Compound  Symmetry  Case  Method  Remark  Highest-frequency Γ mode without LO–TO splitting [cm-1]  measured
rhombohedral Sb  R$\bar{3}$m, No. 166  -  DFT (PBE)  without LO-TO splitting  151  highest zone-centre phonon 150 cm⁻¹ (at room temperature, by Raman spectroscopy, on crystalline antimony of 99.999% purity)
GeTe  -  free-standing 2D crystal  r2SCAN meta-GGA  without LO-TO splitting  195  -
AgNa$_2$O$_2$Tl  I4mm, No. 107  -  r2SCAN+D4  without LO-TO splitting  531  -
Be$_2$CLi$_2$Se  P4mm, No. 99  -  PBE+D3(BJ)  without LO-TO splitting  689  -
MoTe$_2$  -  free-standing 2D crystal, +0.5% biaxial strain in its plane  r2SCAN meta-GGA  without LO-TO splitting  292  -
ScAlN2  R-3m  -  SevenNet-0+D3(BJ) (machine-learned potential)  without LO-TO splitting  763  -
Sc2O2S  I4/mmm  -  MACE-MPA-0 (machine-learned potential)  without LO-TO splitting  578  -
Co$_5$Cu$_2$Ni  P4/mmm, No. 123  -  PET-OMat-S (machine-learned potential)  without LO-TO splitting  264  -
2H-SnS2  P-3m1  at 1.5 GPa  PBE+D3(BJ)  without LO-TO splitting  336  SnS2 (P-3m1) at ambient pressure: highest zone-centre phonon 339 cm⁻¹ (single crystal, room-temperature far-infrared reflectivity)
Cu$_3$Ru  C2/m, No. 12  -  PET-OMat-S (machine-learned potential)  without LO-TO splitting  247  -
Al$_2$Ni  Immm, No. 71  -2.4% biaxial strain in the (001) plane, other dimensions held  r2SCAN meta-GGA  without LO-TO splitting  476  -
ordered Sn$_{0.1}$Si$_{0.4}$Ge$_{0.5}$  I$\bar{4}$m2, No. 119  -  r2SCAN meta-GGA  without LO-TO splitting  404  -
brannerite-type O$_6$ThTi$_2$  -  -  SevenNet-l3i5 (machine-learned potential)  without LO-TO splitting  736  highest zone-centre phonon 765 cm⁻¹ (brannerite (monoclinic), ceramic, Raman spectroscopy)
Zr4Al2CN  P-3m1  -  PET-OMat-S (machine-learned potential)  without LO-TO splitting  575  -
CZr  Fm$\bar{3}$m, No. 225  on the lattice of TiC  CHGNet 0.3.0 (machine-learned potential)  without LO-TO splitting  482  -
PdIrAl4  P4/mmm  -  PET-OMat-S (machine-learned potential)  without LO-TO splitting  364  -
CdTe$_3$Zn$_2$  I$\bar{4}$m2, No. 119  -  r2SCAN+D3(BJ)-ATM  without LO-TO splitting  187  -
ilmenite-type LiNbO$_3$  R$\bar{3}$, No. 148  -1.2% biaxial strain in the (0001) plane  DFT (PBEsol)  without LO-TO splitting  784  unstrained LiNbO3 (R-3): highest zone-centre phonon 738 cm⁻¹ (powder, Raman scattering)
CuIn$_4$  I4/mmm, No. 139  -  PET-MAD-S 1.6 (machine-learned potential)  doubtful: it relaxed to a cell whose proportions differ from the given one's by over 8%; without LO-TO splitting  137  -
ordered Ge$_{0.125}$Si$_{0.875}$  Amm2, No. 38  at 3 GPa  Tersoff (force field)  without LO-TO splitting  549  -
Mn2Fe2PdNi3  Pmmm  -  MACE-MPA-0 (machine-learned potential)  without LO-TO splitting  260  -
CaF$_3$Rb  Pm$\bar{3}$m, No. 221  -  PET-OMat-S (machine-learned potential)  without LO-TO splitting  376  -
GaN$_4$Sc$_2$Y  I4/mmm, No. 139  -  SevenNet-l3i5 (machine-learned potential)  without LO-TO splitting  510  -
GeIn$_2$O$_6$Zn  P$\bar{6}$m2, No. 187  -  MACE-MPA-0 (machine-learned potential)  without LO-TO splitting  727  -